Formula; Space group; System; Functional; Remark; Average volume per atom [Å3/atom]; measured
BaSrLi2P2; P-3m1; -; DFT (LDA); -; 22.5; -
Sr₆AsP₂At₃; C2/m, monoclinic; C2/m site ordering, fraction of unlike pairs = 67%; hybrid DFT (HSE06); -; 36.5; -
KBaBi; P6̄2m, hexagonal; -; N12; -; 43.0; -
Sb₄MnSe₈; R3̄m, rhombohedral; -; DFT-PBEsol; -; 24.9; -
Na₂BrI; P4/mmm, tetragonal; -; DFT (r2SCAN); -; 30.1; -
Cr3Fe; Cmcm; -0.8% biaxial strain in the (001) plane; DFT-PBEsol; -; 10.8; -
MgNbOsAl; F4̄3m, cubic; -; DFT-PBEsol; -; 15.3; -
Fe2Si8As3P5; P1; P1 order with 58% unlike pairs; DFT-PBEsol; -; 16.3; -
ZrFe₂In; P4/mmm, tetragonal; -; MACE-MPA-0 (machine-learned potential); -; 16.0; -
Li2MgCdF6; P4/mmm; -; rev-vdW-DF2; -; 14.6; -
Ru2PtAl3; P4/mmm; at 10 GPa; DFT (r2SCAN); -; 13.0; -
Ga₄As₃Sb; P4̄3m, cubic; -; WC; -; 24.7; -
half-Heusler NbIrGe; F4̄3m, cubic; -; PET-OMat-S (machine-learned potential); -; 18.3; NbIrGe (Pnma): volume = 15.52 Å³/atom (diffraction)
LiHf₂N₃; P3̄m1, trigonal; -; PET-OMAD-S+D3(BJ) (machine-learned potential); -; 10.9; -
Ni₄IrPdGe₂; P4̄m2, tetragonal; -; DFT-PBEsol; -; 12.2; -
Pt₃Ni₃GeSi₂; I4̄m2, tetragonal; at p = 8 GPa; DFT (r2SCAN); -; 13.8; -
Nb₇Sn; I4/mmm, tetragonal; -; DFT (r2SCAN); -; 18.5; -
NbV₇B₈; C2, monoclinic; -; PET-MAD-S 1.6 (machine-learned potential); -; 9.3; -
VAu; P4/mmm, tetragonal; -; DFT (r2SCAN); "not the ground state; doubtful"; 15.2; -
Sn₂Ge₆Se₆TeS; Imm2, orthorhombic; -; DFT-PBEsol; -; 23.2; -
CaPd2Sn2; I4/mmm; -; PET-OMat-S (machine-learned potential); -; 23.6; -
KMn4As3; P4/mmm; -; PET-OMat-S (machine-learned potential); doubtful: it relaxed to a cell whose proportions differ from the given one's by over 8%; 18.9; -
AgZnGaS₃; Cm, monoclinic; biaxially strained by +2% in the (001) plane; PET-OMAD-S (machine-learned potential); -; 20.8; -
BaCu₂O₂; I4₁/amd, tetragonal; -; rigid-ion Morse (force field); doubtful: it relaxed to a cell whose proportions differ from the given one's by over 8%; 16.0; volume = 16.48 Å³/atom (diffraction)
Nb₂CO₂; R3̄m, rhombohedral; -; rev-vdW-DF2; -; 12.1; -
C₄H₄N₈; P2₁/c, monoclinic; at p = 1.5 GPa; HSE06+D3; -; 9.6; C4H4N8 (P21/c) at ambient pressure: volume = 10.52 Å³/atom (293 K, diffraction)
Ti₅Mo₃; P4/mmm, tetragonal; [001] axis strained uniaxially by -2.25%; hybrid DFT (HSE06); -; 16.2; -
In2AlGaSe6; P1; +1.5% uniaxial strain along [001]; hybrid DFT (HSE06); -; 27.9; -
La3NdTe4Cl4; P-1; -; DFT-PBEsol; -; 27.1; -
TiRuRhAl; F-43m; -2.4% biaxial strain in the (110) plane; DFT (LDA); -; 13.0; -
MgGa₂SSe₃; P1, triclinic; [001] axis strained uniaxially by +1%; PET-OMAD-S (machine-learned potential); -; 24.2; -
Mo₂CrTiN₄; P3̄m1, trigonal; -; DFT-PBEsol; -; 9.3; -